Computed values

compound	space group	case	method	remark	result	measured
rock-salt ThN	Fm-3m	(001) surface, 15.4 Å film	hybrid DFT (HSE06)	-	workfunction 2.2 eV	ThN (Fm-3m): work function = 3.1 eV
Sn3Pb3Cd2S8	Pmm2	-	DFT (r2SCAN)	-	cell volume per atom 24 Å³ per atom	-
rhombohedral lanthanum gallium oxide	-	-	DFT-LDA	-	cell volume per atom 12 Å³ per atom	volume = 11.91 Å³/atom (diffraction)
La3SbO3	P-1	substitutional germanium impurity at the antimony site, 1 out of 4	SevenNet-l3i5 (machine-learned potential)	-	substitution energy E_sub 1.4 eV	-
Al2Ga2Co3	R-3m	(0001) slab, 6.4 Å thick layer	hybrid DFT (HSE06)	doubtful: it includes the strain energy of another functional's geometry	surface energy σ 1.5 J m⁻²	-
Ag2AlBO4	I-4	(100) surface, 4.8 Å film	DFT (r2SCAN)	-	E_vac − E_VBM 5.2 eV	-
Al8TaTi3	Amm2	substitutional niobium impurity at the titanium site (site 1 of 3), 1 out of 9	N12	-	electronic DOS in a window of about ±0.4 eV centered on the Fermi energy 0.438 states/eV per atom	-
ordered Ba0.75Sr0.25AuSn	C2/m	-	DFT (PBEsol)	-	mean Ba–neighbor distance (12 nearest neighbors) 3.609 Å; mean Sr–neighbor distance (12 nearest neighbors) 3.533 Å	-
Ni4CoFeS8	I-4m2	substitutional nitrogen impurity at the sulfur site (next to 1 Co and 3 Ni), 1 out of 16	hybrid DFT (HSE06)	-	substitution energy E_sub 2.8 eV	-
ordered Hf0.5Zr0.5PdGe	Cm	-	DFT (PBEsol)	-	cell volume per atom 17 Å³ per atom	-
α-TeVO4	-	-	DFT (PBEsol)	-	total magnetic moment per atom 0.2 μB/atom	-
ordered Mg0.5Zn0.5S0.5Se0.5	P6_3mc	(10-10) slab, 3.5 Å thick layer	hybrid DFT (HSE06)	-	computed band-gap energy 3.9 eV	-
Ta2WV3C6	C2/m	-	DFT (PBEsol)	-	electronic DOS in a window of about ±0.4 eV centered on the Fermi energy 0.463 states/eV per atom	-
InPS2Se2	C2	(100) slab, 14.7 Å thick layer	DFT-LDA	-	E_vac − E_VBM 5.9 eV	-
WTa2Ge6	C222	substitutional gallium impurity at the germanium site (next to 5 Ge, 2 Ta and 3 W), 1 out of 24	DFT (PBEsol)	-	substitution energy E_sub -0.3 eV	-
ordered PdBiTe0.25Se0.75	R3	-	PET-MAD-S 1.6 (machine-learned potential)	-	VRH shear modulus G 27.23 GPa; polycrystalline Young's modulus (Hill) 73.09 GPa; ω_max(Γ) of the simulation cell 175.0 cm^-1; mixing enthalpy with respect to P213 PdBiSe and P213 PdBiTe 7.846 meV atom⁻¹; Poisson's ratio (Hill) 0.342; longitudinal wave speed cL in a polycrystal 3.451 km/s	-